Simulation summary

rock-salt LaSb (Fm-3m) was studied in r2SCAN+rVV10, where its formation enthalpy equals -1.52 eV atom⁻¹. In the lab, LaSb (Fm-3m) shows a formation enthalpy of -70.8 kcal/mol (NaCl type).

Hf2Ta13Hg3 (Cmm2, #35) was studied in r²SCAN, where its crystallographic density Dx equals 16.13 g/cm³, its signed distance to the hull of all other phases (positive above) equals 57 meV/atom, its energy of cohesion equals 6.51 eV atom⁻¹ and its density of states at the Fermi level equals 0.85 per eV per atom.

Al4N5H3 (P3, #143) was studied in r²SCAN, where its V/N equals 9.3 Å^3/atom.

Within r2SCAN+rVV10, P15S2 (P1, #1) is found to have an exfoliation energy (E_exf) of 22.3 meV/Å².

LuHf2Pt3Sn2Bi (Imm2, #44) was studied in HSE06 with spin-orbit coupling, where its calculated energy band gap equals 0.88 eV.

Zr5C4N(10-110) (R-3m, #166) was studied in RPBE, where its RPBE ΔE_ads(*N) equals -0.24 eV.

LaTh3Ru4 (P21/m, #11) was studied in r²SCAN, where its calculated energy band gap equals 0.00 eV.

Within r²SCAN, Ba6ZnSnO2 (Amm2, #38) is found to have a compression modulus of 28 GPa.

Within G0W0 from r2SCAN, Sr3As2S6 (P21/c) is found to have a calculated fundamental band gap from G₀W₀ of 3.20 eV.

Within r²SCAN, pyrochlore holmium pyrogermanate(211) is found to have an E_vac − EF of 5.13 eV.

Within r²SCAN, Rh2In3Sb (Fmm2, #42) is found to have a V/N of 19.9 Å^3/atom.

NiHf(BO3)2(10-14) (R-3, #148) was studied in r2SCAN+U, where its surface energy σ equals 1.08 J m-2.

Within r2SCAN+rVV10, LaLuSe3 (Pnma, #62) is found to have a V/N of 25.4 Å^3/atom.

CsThCuPo3(001) (Pnma, #62) was studied in r2SCAN+rVV10, where its surface energy σ equals 0.33 J m-2.

Within r²SCAN, Rh5In3 (Cmmm, #65) is found to have a crystallographic density Dx of 11.26 g/cm³, a signed distance to the hull of all other phases (positive above) of 70 meV/atom, an energy of cohesion of 4.62 eV atom⁻¹ and a density of states at the Fermi level of 0.66 per eV per atom.

Within r²SCAN, LiSiB6 (Imma, #74) is found to have a crystallographic density Dx of 2.32 g/cm³, a signed distance to the hull of all other phases (positive above) of 82 meV/atom and an energy of cohesion of 5.55 eV atom⁻¹.

Within r2SCAN+rVV10, the (100) surface of La4GaN5 (Cmc21) (remark: about 0.7 eV more on a face of like energy) is found to have a semi-local DFT ionization potential (IP) of 2.69 eV and an electron affinity χ from a semilocal functional of 1.31 eV.

Ir2B(0001) (P63/mmc, #194) was studied in r²SCAN, where its surface energy σ equals 2.06 J m-2.

Within r²SCAN, Hf6Pd16Ga7(311) (Fm-3m, #225) is found to have a surface energy σ of 1.67 J m-2.

Within r²SCAN, copper selenophosphate (Pmn21, #31) is found to have a crystallographic density Dx of 5.47 g/cm³, a signed distance to the hull of all other phases (positive above) of -18 meV/atom and an energy of cohesion of 3.35 eV atom⁻¹.

monoclinic WO3 (P21/c) was studied in r2SCAN+U, where its formation enthalpy equals -2.20 eV atom⁻¹. As measured, it has a formation enthalpy of -842.9 kJ/mol, or -2.184 eV/atom.

Within r²SCAN, NiCo3Sn6Te6 (R-3, #148) is found to have a V/N of 24.1 Å^3/atom.

Within r²SCAN, gallium-III (I4/mmm, #139) is found to have a net magnetization of 0.00 μ_B/atom.

Within r²SCAN, trirutile-type Al2TeO6 is found to have a formation enthalpy of -2.38 eV atom⁻¹.